- 2H-copper gallium oxide: PBE lowest optical phonon at the zone centre (negative if imaginary) 50.78 cm⁻¹
- Cu5 Ir1 (C2/m, no. 12): PBEsol formation energy 0.1 eV per atom
- MgZnGe2O6 (R3), -1.2% uniaxial strain along [11-20]: PBEsol hole mass (harmonic mean over directions) 2.203 m_e, energy relative to the unstrained cell 1.312 meV/atom, uniaxial stress, positive in tension -3.295 GPa
- Mn1 S2 Zn1 (Cm, no. 8): PBEsol+U mean electron effective mass 0.25 electron masses
- Ca1 P2 Zn2 (P-3m1, no. 164), -3% [0001] uniaxial strain, lateral dimensions fixed: PBEsol+D3(BJ) calculated smallest direct gap 0.893 eV
- ceria (CeO2), uniaxial strain ε = +3% along [111]: PBE volume 14 Å³ per atom [experiment: unstrained CeO2 (Fm-3m): volume = 13.18 Å³/atom (298 K, diffraction)]
- Mo1 Nb1 S2 Se2 (P3m1, no. 156): PBE+D3(BJ) formation energy -0.9 eV per atom
- Mn4SeTe3 (P-6m2): PBE net magnetic moment 0.0 μB per atom
- Bi2 Ca1 O6 Sn1 (R-3, no. 148), +1.5% isotropic strain within the (0001) plane: AM05 (remark: doubtful) mean electron effective mass 0.61 electron masses
- Co5 Fe7 Ni2 (P2/m, no. 10), uniaxial strain ε = -2% along [001]: PBEsol longest distance from Ni to its first shell of neighbours 2.830 Å, mean transverse strain 0.898 %
- HfSi2O6 (C222): PET-OMat-S (machine-learned potential) volume 17 Å³ per atom
- C1 Hf1 Si1 W1 (R3m, no. 160): LDA (remark: doubtful: it includes the strain energy of another functional's geometry) formation energy -0.4 eV per atom
- alpha-silver orthovanadate, -2.25% equibiaxial strain in (001), other strain components zero: PBEsol (remark: doubtful) mean electronic relative permittivity 7.567, long-wavelength refractive index (mean over directions) 2.751
- YSc3InN5 (I4mm): PBEsol lattice constant a 3.257 Å, lattice constant c 22.91 Å, density 5.586 g/cm³, mean distance to the nearest neighbour 2.232 Å
- thallium bismuth selenide (TlBiSe2) (R-3m, no. 166), at a pressure of 6 GPa: r2SCAN calculated band gap 0.0 eV
- ordered Sn0.2Si0.8C (P3m1, no. 156): LDA mean electron effective mass 0.42 electron masses